DFT results

When Ag₂AuInLa₄ (R-3m) is calculated with BEEF-vdW, the volume is 29.1 Å³/atom. When Y2BiTe (Imma) is calculated with SevenNet-0 (machine-learned potential), the shear modulus (Hill average) is 14.43 GPa, the Young's modulus (Hill average) is 39.85 GPa, the highest zone-centre vibration of the computed cell is 135.0 cm⁻¹, the energy relative to the R-3m order is 12.74 meV/atom, the Poisson's ratio (Hill average) is 0.381 and the longitudinal speed of sound in a polycrystal is 3.282 km/s. When GeIr₅ (C2/m) is calculated with PET-MAD-S 1.6 (machine-learned potential), the lowest optical phonon at the zone centre (negative if imaginary) is 53.89 cm⁻¹. We ran MACE-MPA-0 (machine-learned potential) on PtPd5As (P4/mmm) (-1.5% biaxial strain in the (001) plane) and found that its energy relative to the unstrained cell is 4.181 meV/atom and its mean in-plane stress, positive in tension is -2.870 GPa. When CdCl₁₂Cs₄Sc₂ (R-3m) is calculated with PBEsol (remark: doubtful), the mean electron effective mass is 1.92 m_e. When Sc4RhNi2Ga (R-3m) (on the lattice of Sc4RhPd2Ga) is calculated with vdW-DF3-opt2, the calculated band gap is 0.00 eV. We ran mTASK on Cs2BaSrTe2F2 (P4mm) (at 3 GPa) and found that its calculated band gap is 2.88 eV. We ran r2SCAN on OSe₂TeY (P4/nmm) and found that its volume is 22.3 Å³/atom. When AgCNS (C2/c) is calculated with PBEsol, the hole mass (harmonic mean over directions) is 1.053 m_e. When CNb₂ (P-3m1) ((11-20)-plane biaxial strain: -1%) is calculated with MACE-MPA-0 (machine-learned potential), the volume is 13.9 Å³/atom. When CaCdNb₄O₁₂ (C2/m) (-1% strain applied along the [010] axis) is calculated with r2SCAN, the energy relative to the unstrained cell is 0.784 meV/atom and the uniaxial stress, positive in tension is -1.817 GPa. When V5Se2 (I4/mmm) is calculated with rVV10, the volume is 16.0 Å³/atom. When Cl₆Cs₂NaSc double perovskite ((001)-plane biaxial strain: +2%) is calculated with PBEsol (remark: doubtful), the hole mass (harmonic mean over directions) is 1.745 m_e. When PtAg3 (I4/mmm) is calculated with PBEsol, the elastic Debye temperature is 240.0 K. We ran PBEsol on AsC₂GaMn₄ (P-6m2) (pressurized to 3 GPa) and found that its density of states within about 0.2 eV of the Fermi level is 0.572 states/eV per atom, its spin polarisation near the Fermi level is -24.28 % and its largest spin moment on one atom is 1.729 μB. We ran HSE12s on Li₂MnSe₄Sn (I-4) and found that its largest spin moment on one atom is 4.547 μB. When AsInNa (C2/m) ((001)-plane biaxial strain: +1%) is calculated with PBEsol, the calculated band gap is 0.00 eV. When a sheet of CuCl2 (+2.4% uniaxial strain in its plane, at right angles to a shortest lattice vector, other dimensions held) is calculated with LDA, the net magnetic moment is 0.00 μB/atom. When H₂Mg₂O₃ (P-3m1) is calculated with BEEF-vdW, the shear modulus (Hill average) is 30.12 GPa, the Young's modulus (Hill average) is 73.93 GPa, the elastic constant C11 is 183.1 GPa, the elastic constant C12 is 55.30 GPa and the elastic constant C13 is 5.08 GPa. When Ag₂LaNaP₂ (P-3m1) is calculated with HSE06, the calculated smallest direct gap is 1.431 eV. When HfWTi2Si4 (Pmm2) (at 12 GPa) is calculated with PET-MAD-S 1.6 (machine-learned potential), the volume is 14.3 Å³/atom. We ran LDA+U on H₂MnO₂ (C2/m) ((001)-plane biaxial strain: -3%) and found that its largest spin moment on one atom is 4.489 μB. In the lab, unstrained H2MnO2 (P-3m1) shows an ordered moment of 4.95 μB (for Mn, at a low temperature). We ran HSE06 on Sr3Fe2SnSe9 (P-3m1) and found that its net magnetic moment is 0.52 μB/atom. When Se₂Ta (Fmm2) ((010)-plane biaxial strain: +1%) is calculated with rVV10, the calculated band gap is 0.00 eV. When unstrained Se2Ta (2H, P63/mmc) is measured, the band gap is 0 eV (a metal, no gap).